As$_{2}$Cl$_{2}$FeNb (P$\bar{6}$m2) ((0001) in-plane biaxial strain of +2%, no out-of-plane cell relaxation) was studied in r²SCAN+rVV10, where its theoretical band gap equals 0.00 eV.
Within EAM (force field), the Fe-Co-Pd-Ni compound Fe$_{3}$CoPdNi (Amm2) (+1.5% [001] uniaxial strain) is found to have a volume of 12.1 Å³/atom.
Within HSE06+D3(BJ), a sheet of BiTeCl (+0.8% uniaxial strain along a shortest lattice vector) is found to have a theoretical band gap of 2.48 eV.
orthorhombic IrSi (applied [100]–[010] shear of +4.5%) was studied in MACE-MPA-0 (machine-learned potential), where its energy relative to the unstrained cell equals 9.631 meV/atom and its shear stress equals 4.695 GPa.
the Fe-Pt-Pd compound Fe$_{9}$PtPd$_{2}$ (P4/mmm) was studied in rev-vdW-DF2, where its net moment equals 2.08 μB/atom.
D022 Al$_{3}$Ti (under an applied pressure of 4.5 GPa) was studied in EAM (force field) (remark: doubtful: it relaxed to a cell whose proportions differ from the given one's by over 8%), where its volume equals 16.1 Å³/atom.
the Ti-In compound TiIn (Pm$\bar{3}$m) (with the lattice vectors of HfIn) was studied in PBE, where its theoretical band gap equals 0.00 eV.
scandium gallium aluminum antimonide (ScGaAl$_{2}$Sb$_{4}$) (Cm) was studied in PBEsol (remark: doubtful), where its hole mass (harmonic mean over directions) equals 0.377 m_e.
YLuTa2O8 (P2) was studied in PBE (remark: doubtful: it includes the strain energy of another functional's geometry), where its energy of formation equals -3.26 eV/atom.
Within PET-OMat-S (machine-learned potential), InGaAl8As10 (Cm, No. 8) (-2% biaxial strain in the (100) plane) is found to have a volume of 23.4 Å³/atom.
Within PBE, a sheet of TaS2 is found to have a work function of 5.97 eV.
Within GFN1-xTB (tight binding), Mo3ReS5Se3 (Pm) (remark: doubtful: it relaxed to a cell whose proportions differ from the given one's by over 8%) is found to have a density of states within about 0.4 eV of the Fermi level of 0.290 states/eV per atom, a shear modulus (Hill average) of 18.36 GPa, a Young's modulus (Hill average) of 48.47 GPa and a Poisson's ratio (Hill average) of 0.320.
MgAg5P (P4/mmm) was studied in PET-OMat-S (machine-learned potential), where its bulk modulus equals 76 GPa.
Na2CoNiO4 (P-3m1) was studied in PBE, where its energy of formation equals -1.21 eV/atom.
BaSrHfSnO6 (P42/m) was studied in PBEsol, where its mean electron mass equals 0.36 m_e.
SrHfZn6Ge3 (P-6) (-0.8% biaxial strain in the (0001) plane) was studied in PBEsol, where its density of states within about 0.4 eV of the Fermi level equals 0.262 states/eV per atom, its energy relative to the unstrained cell equals 1.156 meV/atom and its mean in-plane stress, positive in tension equals -1.346 GPa.
Within LDA, SSe$_{9}$Sn$_{5}$ (P3m1) (remark: doubtful: the gap is so narrow that the bands may be inverted) is found to have a mean electron mass of 0.25 m_e.
Within PBE+U, Na3LiV2O6 (C2/c) is found to have a largest spin moment on one atom of 1.050 μB.
Cd$_{2}$SSe (R3m) was studied in LDA (remark: doubtful: it includes the strain energy of another functional's geometry), where its energy of formation equals -0.60 eV/atom.
TaN (P63/mmc) was studied in PBEsol, where its density equals 15.24 g/cm³, its mean distance to the nearest neighbour equals 2.222 Å, its lattice constant a equals 2.891 Å, its lattice constant c equals 5.868 Å and its mean distance from the Ta site to its 6 nearest neighbours equals 2.222 Å. Measurements on it find a = 3.048, c = 4.918 Å (diffraction). Measurements on TaN (hexagonal, P-62m) find a density of 14.36 g/cm³ (theoretical (X-ray) density).
Within revPBE, ScAg2Cd (Fm-3m) is found to have a density of states within about 0.2 eV of the Fermi level of 0.674 states/eV per atom and a mean Fermi velocity of 5.001 10⁵ m/s.
Within LDA (VWN), LuFe6Ge3Si3 (P-6m2) (+2.4% uniaxial strain along [0001]) is found to have a density of states within about 0.4 eV of the Fermi level of 0.833 states/eV per atom, a spin polarisation near the Fermi level of -44.15 % and a largest spin moment on one atom of 1.238 μB.
Within PBEsol, NdRh3C (Pm-3m) (+1.5% biaxial strain in the (001) plane) (remark: doubtful) is found to have a density of states within about 0.2 eV of the Fermi level of 0.174 states/eV per atom.
Ca2AgInO4 (P4/mmm) was studied in SevenNet-0 (machine-learned potential), where its volume equals 17.6 Å³/atom.